{"formula": "ScPt", "sg": "No. 62", "xc": "r²SCAN", "remark": "metallic, and in good metals electrons carry most of the heat", "B/G": 3.33, "P-wave velocity V_P [km s⁻¹]": 4.12, "shear-wave speed c_s [km s⁻¹]": 1.91, "average speed of sound [km s⁻¹]": 2.15, "Debye temperature [K]": 242, "minimum lattice thermal conductivity κ_min [W m⁻¹ K⁻¹]": 0.63, "lab value": "ScPt (CsCl type, Pm-3m): Debye temperature = 227 K (calorimetric, extrapolated to 0 K)"}
{"formula": "SnH5C2PO3", "sg": "No. 9", "xc": "r²SCAN+rVV10", "B/G": 1.58, "P-wave velocity V_P [km s⁻¹]": 3.29, "shear-wave speed c_s [km s⁻¹]": 1.93, "average speed of sound [km s⁻¹]": 2.14, "Debye temperature [K]": 286, "minimum lattice thermal conductivity κ_min [W m⁻¹ K⁻¹]": 0.80}
{"formula": "Sr8Co3N8", "sg": "No. 12", "xc": "r²SCAN", "B/G": 1.79, "P-wave velocity V_P [km s⁻¹]": 4.82, "shear-wave speed c_s [km s⁻¹]": 2.73, "average speed of sound [km s⁻¹]": 3.03, "Debye temperature [K]": 340, "minimum lattice thermal conductivity κ_min [W m⁻¹ K⁻¹]": 0.81}
{"formula": "ordered Zr0.5Ti0.5FeIrAl", "sg": "No. 115", "xc": "r²SCAN", "B/G": 1.67, "P-wave velocity V_P [km s⁻¹]": 6.17, "shear-wave speed c_s [km s⁻¹]": 3.56, "average speed of sound [km s⁻¹]": 3.95, "Debye temperature [K]": 489, "minimum lattice thermal conductivity κ_min [W m⁻¹ K⁻¹]": 1.3}
{"formula": "NiFe2(PO4)2", "sg": "P21", "xc": "r²SCAN+U", "B/G": 2.06, "P-wave velocity V_P [km s⁻¹]": 6.43, "shear-wave speed c_s [km s⁻¹]": 3.50, "average speed of sound [km s⁻¹]": 3.90, "Debye temperature [K]": 517, "minimum lattice thermal conductivity κ_min [W m⁻¹ K⁻¹]": 1.5}
{"formula": "CuCoTeO6", "sg": "Pc", "xc": "r²SCAN+U", "B/G": 1.84, "P-wave velocity V_P [km s⁻¹]": 7.34, "shear-wave speed c_s [km s⁻¹]": 4.12, "average speed of sound [km s⁻¹]": 4.59, "Debye temperature [K]": 634, "minimum lattice thermal conductivity κ_min [W m⁻¹ K⁻¹]": 1.9}
{"formula": "α-ZrNI", "sg": "Pmmn", "xc": "r²SCAN+rVV10", "B/G": 1.48, "P-wave velocity V_P [km s⁻¹]": 3.87, "shear-wave speed c_s [km s⁻¹]": 2.31, "average speed of sound [km s⁻¹]": 2.55, "Debye temperature [K]": 263, "minimum lattice thermal conductivity κ_min [W m⁻¹ K⁻¹]": 0.56}
{"formula": "NiP4O11", "sg": "P-1", "xc": "r²SCAN+U", "B/G": 1.04, "P-wave velocity V_P [km s⁻¹]": 5.51, "shear-wave speed c_s [km s⁻¹]": 3.58, "average speed of sound [km s⁻¹]": 3.92, "Debye temperature [K]": 507, "minimum lattice thermal conductivity κ_min [W m⁻¹ K⁻¹]": 1.3}
{"formula": "moganite (silica)", "sg": "No. 15", "xc": "r²SCAN", "B/G": 0.89, "P-wave velocity V_P [km s⁻¹]": 4.98, "shear-wave speed c_s [km s⁻¹]": 3.34, "average speed of sound [km s⁻¹]": 3.65, "Debye temperature [K]": 466, "minimum lattice thermal conductivity κ_min [W m⁻¹ K⁻¹]": 1.2, "lab value": "SiO2 (P3121): transverse speed of sound = 4.09 km/s (295 K, Voigt-Reuss-Hill average of measured elastic constants); SiO2 (P42/mnm): mean speed of sound = 7.864 km/s (measured elastic constants); SiO2 (amorphous): longitudinal speed of sound = 6 km/s (fused quartz), Debye temperature = 495 K (from elastic constants, from low-temperature elastic constants)"}
{"formula": "Sr4PdO6", "sg": "No. 167", "xc": "r²SCAN", "B/G": 1.85, "P-wave velocity V_P [km s⁻¹]": 5.61, "shear-wave speed c_s [km s⁻¹]": 3.15, "average speed of sound [km s⁻¹]": 3.50, "Debye temperature [K]": 425, "minimum lattice thermal conductivity κ_min [W m⁻¹ K⁻¹]": 1.1}
{"formula": "ordered MgSe0.5S0.5", "sg": "No. 115", "xc": "r²SCAN", "B/G": 2.81, "P-wave velocity V_P [km s⁻¹]": 5.44, "shear-wave speed c_s [km s⁻¹]": 2.67, "average speed of sound [km s⁻¹]": 3.00, "Debye temperature [K]": 308, "minimum lattice thermal conductivity κ_min [W m⁻¹ K⁻¹]": 0.71}
{"formula": "La3ScIn12", "sg": "No. 123", "xc": "r²SCAN", "remark": "metallic, and in good metals electrons carry most of the heat", "B/G": 1.95, "P-wave velocity V_P [km s⁻¹]": 3.59, "shear-wave speed c_s [km s⁻¹]": 1.98, "average speed of sound [km s⁻¹]": 2.20, "Debye temperature [K]": 221, "minimum lattice thermal conductivity κ_min [W m⁻¹ K⁻¹]": 0.48}
{"formula": "SrCrRhP2", "sg": "No. 119", "xc": "r²SCAN", "remark": "metallic, and in good metals electrons carry most of the heat", "B/G": 1.92, "P-wave velocity V_P [km s⁻¹]": 5.06, "shear-wave speed c_s [km s⁻¹]": 2.80, "average speed of sound [km s⁻¹]": 3.12, "Debye temperature [K]": 352, "minimum lattice thermal conductivity κ_min [W m⁻¹ K⁻¹]": 0.85}
{"formula": "normal spinel lithium tetrachlorozincate", "xc": "r²SCAN", "B/G": 2.05, "P-wave velocity V_P [km s⁻¹]": 4.72, "shear-wave speed c_s [km s⁻¹]": 2.56, "average speed of sound [km s⁻¹]": 2.86, "Debye temperature [K]": 316, "minimum lattice thermal conductivity κ_min [W m⁻¹ K⁻¹]": 0.75}
{"formula": "Sr2Mg3Pt2", "sg": "No. 12", "xc": "r²SCAN", "remark": "metallic, and in good metals electrons carry most of the heat", "B/G": 1.97, "P-wave velocity V_P [km s⁻¹]": 3.67, "shear-wave speed c_s [km s⁻¹]": 2.02, "average speed of sound [km s⁻¹]": 2.25, "Debye temperature [K]": 231, "minimum lattice thermal conductivity κ_min [W m⁻¹ K⁻¹]": 0.51}
{"formula": "InS", "sg": "P63/mmc", "xc": "r²SCAN+rVV10", "B/G": 1.85, "P-wave velocity V_P [km s⁻¹]": 3.44, "shear-wave speed c_s [km s⁻¹]": 1.93, "average speed of sound [km s⁻¹]": 2.15, "Debye temperature [K]": 215, "minimum lattice thermal conductivity κ_min [W m⁻¹ K⁻¹]": 0.46}
{"formula": "Eu2Mn5Al12", "sg": "No. 166", "xc": "r²SCAN", "remark": "metallic, and in good metals electrons carry most of the heat", "B/G": 1.33, "P-wave velocity V_P [km s⁻¹]": 5.90, "shear-wave speed c_s [km s⁻¹]": 3.62, "average speed of sound [km s⁻¹]": 3.99, "Debye temperature [K]": 463, "minimum lattice thermal conductivity κ_min [W m⁻¹ K⁻¹]": 1.1}
{"formula": "PdAuTeO6", "sg": "C2/c", "xc": "r²SCAN", "B/G": 2.66, "P-wave velocity V_P [km s⁻¹]": 4.80, "shear-wave speed c_s [km s⁻¹]": 2.40, "average speed of sound [km s⁻¹]": 2.69, "Debye temperature [K]": 345, "minimum lattice thermal conductivity κ_min [W m⁻¹ K⁻¹]": 0.99}
{"formula": "YSbTe", "sg": "No. 129", "xc": "r²SCAN+rVV10", "remark": "metallic, and in good metals electrons carry most of the heat", "B/G": 2.05, "P-wave velocity V_P [km s⁻¹]": 4.06, "shear-wave speed c_s [km s⁻¹]": 2.21, "average speed of sound [km s⁻¹]": 2.46, "Debye temperature [K]": 242, "minimum lattice thermal conductivity κ_min [W m⁻¹ K⁻¹]": 0.51}
{"formula": "SrMg2Ga6", "sg": "No. 71", "xc": "r²SCAN", "remark": "metallic, and in good metals electrons carry most of the heat", "B/G": 1.50, "P-wave velocity V_P [km s⁻¹]": 4.59, "shear-wave speed c_s [km s⁻¹]": 2.73, "average speed of sound [km s⁻¹]": 3.02, "Debye temperature [K]": 327, "minimum lattice thermal conductivity κ_min [W m⁻¹ K⁻¹]": 0.74}
{"formula": "Ca4ScMg5", "sg": "No. 123", "xc": "r²SCAN", "remark": "metallic, and in good metals electrons carry most of the heat", "B/G": 1.67, "P-wave velocity V_P [km s⁻¹]": 5.41, "shear-wave speed c_s [km s⁻¹]": 3.12, "average speed of sound [km s⁻¹]": 3.46, "Debye temperature [K]": 334, "minimum lattice thermal conductivity κ_min [W m⁻¹ K⁻¹]": 0.68}
{"formula": "TlAlSiO4", "sg": "No. 62", "xc": "r²SCAN", "B/G": 1.85, "P-wave velocity V_P [km s⁻¹]": 4.61, "shear-wave speed c_s [km s⁻¹]": 2.58, "average speed of sound [km s⁻¹]": 2.88, "Debye temperature [K]": 347, "minimum lattice thermal conductivity κ_min [W m⁻¹ K⁻¹]": 0.89}
{"formula": "ordered BaTe0.8S0.2", "sg": "No. 71", "xc": "r²SCAN+rVV10", "B/G": 1.73, "P-wave velocity V_P [km s⁻¹]": 3.49, "shear-wave speed c_s [km s⁻¹]": 1.99, "average speed of sound [km s⁻¹]": 2.21, "Debye temperature [K]": 191, "minimum lattice thermal conductivity κ_min [W m⁻¹ K⁻¹]": 0.35}
{"formula": "TlTcH2Cl8", "sg": "C2/m", "xc": "r²SCAN+rVV10", "B/G": 1.60, "P-wave velocity V_P [km s⁻¹]": 2.61, "shear-wave speed c_s [km s⁻¹]": 1.52, "average speed of sound [km s⁻¹]": 1.69, "Debye temperature [K]": 176, "minimum lattice thermal conductivity κ_min [W m⁻¹ K⁻¹]": 0.38}